| Compound | Space group | System | Method | Remark | net magnetic moment μ [μB/atom] | experiment |
|---|---|---|---|---|---|---|
| Co2Ni3Ag | No. 123 | (001) biaxial strain, ε = -0.75% | MGGAC | - | 0.97 | - |
| Gd3As2Bi | No. 164 | - | PBEsol | - | 3.49 | - |
| CoBi2O6 | P-31m | - | LDA | - | 0.35 | - |
| CuAu-I-type IrMn | - | +2.25% uniaxial deformation along [001] | LDA | - | 0.00 | - |
| FePtNi10 | No. 12 | - | PBEsol+SOC | - | 0.78 | - |
| Y4Ti4Ga3Ge | No. 107 | - | LDA | doubtful | 0.00 | - |
| manganese ditelluride | No. 164 | - | HISS | - | 1.03 | - |
| FrOsF6 | No. 166 | - | HSE06+SOC | - | 0.36 | - |
| BaIr | R-3m | - | HSE06 | doubtful | 0.45 | - |
| MoAg8 | No. 139 | - | optB88-vdW | - | 0.38 | - |
| NbRhCo4 | F-43m | - | SOGGA | - | 0.93 | - |
| Hf2CrRh | No. 123 | - | MGGAC | - | 0.28 | - |
| FeCo3Pd2 | No. 10 | in the unit cell of FeCo3Ni2 | r2SCAN | - | 1.49 | - |
| Cs2PuBr5Cl | No. 8 | - | r2SCAN | - | 0.44 | - |
| TiCo2Ga | Fm-3m | +4.5% biaxial strain in the (001) plane | PBEsol | - | 0.23 | unstrained TiCo2Ga (Fm-3m): saturation moment per atom = 0.1875 μB |
| CuHg2As2O8 | No. 2 | - | r2SCAN | - | 0.08 | - |
| IrNi5 | Cmmm | -2.25% biaxial strain in the (010) plane, other dimensions held | PBEsol | doubtful: two programs disagree under PBEsol | 0.38 | - |
| Co2PtNi | No. 139 | (100) biaxial strain, ε = -1% | AM05 | - | 1.15 | - |
| GdSnN | P4/nmm | at 1 GPa | HSE06 | - | 2.19 | - |
| FePt2Cu | P4/mmm | - | HISS | - | 0.97 | - |
| Co3CuAl2 | No. 99 | (001) biaxial strain, ε = +3% | r2SCAN | - | 0.69 | - |
| FeRh2In | No. 123 | -4.5% [100] uniaxial strain, lateral dimensions fixed | r2SCAN | - | 1.15 | - |
| CoPd7 | No. 225 | - | r2SCAN | doubtful | 0.63 | - |
| CrIr3 | Pm-3m | +3% uniaxial strain along [111] | optB86b-vdW | - | 0.31 | - |